KAsCO (R3m)
functional: HSE06@PBE
computed minimum direct energy gap: 3.987 eV

EuSr2Al2As4 (C2/c)
functional: PBE+U
magnetization M: 0.8 μB/atom

ordered Na0.5Li0.5Ga4 (C2/m)
functional: PET-MAD-S 1.6 (machine-learned potential)
atomic volume: 19 A^3/atom

germanium monoselenide, 2D sheet, -1.6% uniaxial strain in its plane, at right angles to a shortest lattice vector
functional: PBE
remark: doubtful
IP: 6.0 eV

Gd2AlGe6 (C2/m)
functional: PBE+U
atomic volume: 21 A^3/atom

aluminium tantalate (C2/m), -2.4% biaxial strain in the (001) plane
functional: PBEsol
electron band mass: 1.10 m0

Cs2Zn3GeAs4 (C222)
functional: RPBE
average DOS within approximately ±0.2 eV of the Fermi level: 0.109 states/eV per atom

WTiO4 (Imm2), +2.4% biaxial strain in the (001) plane
functional: PBEsol
maximum first-shell bond length around tungsten: 2.047 Å
ε_zz (z normal to the (001) plane): -4.809 %

moissanite-6H (silicon carbide), started as P63mc (form 2)
functional: PBE
E − E(P63mc, form 1): -0.02 meV per atom

Hf2PdPtGeSi (Pmm2)
functional: PET-OMat-S (machine-learned potential)
G_H: 62.41 GPa
aggregate Young's modulus Y (VRH): 164.1 GPa
Poisson's ratio (Voigt–Reuss–Hill average): 0.314
v_L (polycrystal): 4.575 km s⁻¹
aggregate shear-wave velocity V_S: 2.381 km s⁻¹
elastic Debye temperature θ_D: 296.8 K

alpha-Si3N4 (P31c)
functional: PBEsol
remark: without LO-TO splitting
maximum zone-center phonon frequency (no LO-TO splitting): 1013 cm-1
measured: highest zone-centre phonon 1034 cm⁻¹ (powder, Raman spectroscopy at room temperature)

In3NAsSb (P3m1), at 1.5 GPa
functional: r2SCAN
average DOS within approximately ±0.4 eV of the Fermi level: 0.121 states/eV per atom

Bi2GaInS6 (P-6m2), -1.5% uniaxial strain along [0001]
functional: PBEsol
strain averaged over the two transverse directions: 0.590 %

Ca2H3PO6 (P-62m), +2.4% uniaxial strain along [0001]
functional: PBE0@PBE
computed minimum direct energy gap: 4.238 eV

TiMoAgCu2 (I4mm)
functional: LDA
average DOS within approximately ±0.2 eV of the Fermi level: 0.926 states/eV per atom

WMo2Si6 (C222), -1% biaxial strain in the (010) plane
functional: PBEsol
lattice parameter a: 4.534 Å
b-axis length: 7.966 Å
c-axis lattice parameter: 6.515 Å
density ρ: 7.681 g/cm³
average nearest-neighbour interatomic distance: 2.534 Å
shortest Si nearest-neighbour distance: 2.527 Å

HfSiC2 (P-4m2)
functional: r2SCAN+rVV10
K_0: 181 GPa

ordered ZnS0.6Se0.4 (Cm), +1% uniaxial strain along [001]
functional: PBE
electron band mass: 0.13 m0

Pb6SnSe7 (I4/mmm)
functional: GFN1-xTB (tight binding)
remark: without LO-TO splitting
maximum zone-center phonon frequency (no LO-TO splitting): 189 cm-1

antimony (Fm-3m)
functional: LDA
average DOS within approximately ±0.2 eV of the Fermi level: 0.687 states/eV per atom
⟨v_F⟩: 14.03 10⁵ m/s

Ta3CoPt2Al3 (P-62c)
functional: PBE
lattice parameter a: 6.936 Å
c-axis lattice parameter: 6.792 Å

V2STe2 (P-6m2), no spin
functional: optB86b-vdW
average DOS within approximately ±0.4 eV of the Fermi level: 1.046 states/eV per atom

WMo (Cmme), +2% biaxial strain in the (010) plane, other dimensions held
functional: MACE-MPA-0 (machine-learned potential)
lowest zone-centre optic mode frequency (negative when imaginary): 86.13 cm-1

cubic perovskite RbZnF3 (Pm-3m), +2% biaxial strain in the (110) plane
functional: PBE
electron band mass: 0.42 m0

NaCoS2O8 (Pnnm)
functional: PBE+U
lattice parameter a: 4.675 Å
b-axis length: 9.983 Å
c-axis lattice parameter: 6.804 Å

Y2CN (R-3m)
functional: PBE
lowest zone-centre optic mode frequency (negative when imaginary): 138.7 cm-1

Zn6S2Se3Te (P3m1)
functional: PET-MAD-S 1.6 (machine-learned potential)
atomic volume: 23 A^3/atom

In4N3As (Amm2), +1% biaxial strain in the (010) plane
functional: PET-OMAD-S (machine-learned potential)
atomic volume: 19 A^3/atom

platinum monogermanide (P213)
functional: PBEsol
density ρ: 13.84 g/cm³
average nearest-neighbour interatomic distance: 2.563 Å
lattice parameter a: 5.046 Å
average nearest-neighbor distance at the 13-coordinate Pt site: 2.944 Å

orthorhombic SiSe2 (Ibam)
functional: PBE+D3
atomic volume: 29 A^3/atom
measured: volume 28.28 Å³/atom (diffraction)

Sn2PbSi (R3m), +2% uniaxial strain along [0001]
functional: r2SCAN+D3(BJ)
average DOS within approximately ±0.2 eV of the Fermi level: 0.102 states/eV per atom

HgCdSe2 (P3m1), on the lattice of HgMgSe2
functional: PBEsol
lowest zone-centre optic mode frequency (negative when imaginary): 18.44 cm-1